PET-OMat-S (machine-learned potential) predicts that HfZn in Pm-3m has an atomic volume of 18.0 Å3/atom. PBE0@PBE predicts that RbPbI2Br in P4/mmm (P = 1 GPa) has a computed energy band gap of 2.53 eV. PBE predicts that HfSnS4 in P-4m2 has an atomic volume of 22.1 Å3/atom. TPSS gives MoGe in P213 a computed energy band gap of 0.00 eV. LDA predicts that wurtzite mercury telluride has an atomic volume of 33.6 Å3/atom. Experiment gives HgTe (F-43m) a volume of 34.01 Å³/atom (diffraction). PBEsol gives Y4InN5 in Immm (constrained to the Sc4InN5 lattice) a mean nearest-neighbour distance of 2.244 Å and an avg. NN distance at the Y site (6 neighbors) of 2.258 Å. r²SCAN gives Au2CoGeO4 in Pc a net magnetic moment μ of 0.00 μB/atom. PBE gives Sc5InN6 in Cmmm (shear strain of +4.5% between the [100] and [001] directions) a mean nearest-neighbour distance of 2.245 Å, a shortest In nearest-neighbour distance of 2.276 Å and a distance from In to its farthest first-shell neighbor of 2.359 Å. EAM (force field) gives CsCl-type cobalt aluminide (uniaxial [111] strain of -1%) (remark: without LO-TO splitting) a highest optical phonon frequency at Γ of 395 cm-1. LDA (VWN) gives W2S3Se in P-3m1 (+2.4% equibiaxial strain in (0001), other strain components zero) a computed energy band gap of 0.61 eV. MS2 predicts that GeTiO3 in R-3 (biaxial ε∥ = -3%, (0001) plane) has a directionally averaged hole effective mass (harmonic mean) of 0.561 m₀. PBEsol predicts that LaLuAl2O6 in P4/nbm has an atomic volume of 10.3 Å3/atom. SevenNet-l3i5 (machine-learned potential) gives CeAu4Si2 in Cmmm (+3% equibiaxial strain in (100), other strain components zero) a strain-induced change in total energy of 22.84 meV/atom and an average in-plane stress (tensile positive) of 5.877 GPa. PBE+D3 predicts that CeLuB6C6 in R3m (remark: doubtful) has a density of states N(E) averaged over approximately EF ± 0.4 eV of 0.391 states/eV per atom. PBEsol gives cubic Laves phase LaAl2 in Fd-3m an atomic volume of 21.8 Å3/atom. r²SCAN gives Pb2AlTaO6 in P4/mmm (biaxial ε∥ = -0.5%, (001) plane) a computed smallest direct gap of 1.897 eV. PBEsol gives α-lithium aluminate in R-3m (uniaxial [0001] strain of +1%) (remark: without LO-TO splitting) a highest optical phonon frequency at Γ of 713 cm-1. PBE gives α-sodium hydroxide (shear strain of +3.6% between the [100] and [010] directions) a strain-induced change in total energy of 0.332 meV/atom and a shearing stress (τ) of 0.261 GPa. vdW-DF2 predicts that Ti4ZnGaC2 in P-6m2 has a density of states N(E) averaged over approximately EF ± 0.2 eV of 0.643 states/eV per atom. GFN1-xTB (tight binding) gives SnGe in P6_3mc an atomic volume of 28.3 Å3/atom. PBE gives Ta2Nb4C3 in P-3m1 (uniaxial [1-100] strain of -0.75%) (remark: doubtful) a density of states N(E) averaged over approximately EF ± 0.2 eV of 0.329 states/eV per atom. HSE06 predicts that TlCaCl3 (thallium calcium chloride) in Pm-3m (constrained to the CsCaCl3 lattice) has a computed smallest direct gap of 5.323 eV. SevenNet-l3i5 (machine-learned potential) predicts that ZrTiN2 in R-3m (biaxial ε∥ = -1.6%, (0001) plane) has a strain-induced change in total energy of 7.271 meV/atom and an average in-plane stress (tensile positive) of -6.779 GPa. PBEsol predicts that Cu3NbTe2S2 in Cmm2 (constrained to the Cu3NbSe2S2 lattice) (remark: doubtful) has an electron band mass of 0.95 m₀. Stillinger-Weber (force field) predicts that CdHgSTe in P3m1 (+1.6% equibiaxial strain in (0001), other strain components zero) (remark: without LO-TO splitting) has a highest optical phonon frequency at Γ of 316 cm-1. PBE predicts that Hf2ZrCN2 in C2 (biaxial ε∥ = -2.4%, (001) plane) (remark: doubtful) has a strain-induced change in total energy of 23.19 meV/atom. Stillinger-Weber (force field) predicts that CdHgS2 in P3m1 (+1.5% equibiaxial strain in (0001), other strain components zero) (remark: without LO-TO splitting) has a highest optical phonon frequency at Γ of 360 cm-1. PET-OMat-S (machine-learned potential) gives ZrWTe8 in P422 a formation energy of -0.28 eV atom⁻¹. PBE+D4 predicts that CuSe (copper(II) selenide) in P6_3/mmc (optimized from the NiAs prototype) (remark: doubtful: it includes the strain energy of another functional's geometry) has a formation energy of -0.06 eV atom⁻¹. Measurements on CuSe (α, P63/mmc) find a formation enthalpy of -39.5 kJ/mol (298.15 K, direct synthesis calorimetry). SevenNet-0 (machine-learned potential) gives YScGa2N4 in Cm a formation energy of -0.93 eV atom⁻¹. PET-OMAD-S (machine-learned potential) predicts that SnCdS2 in P4/mmm (uniaxial [100] strain of +1%) has an atomic volume of 21.6 Å3/atom. r²SCAN gives YAl3O6 in R3 (uniaxial [0001] strain of +2.4%) an electron band mass of 0.46 m₀.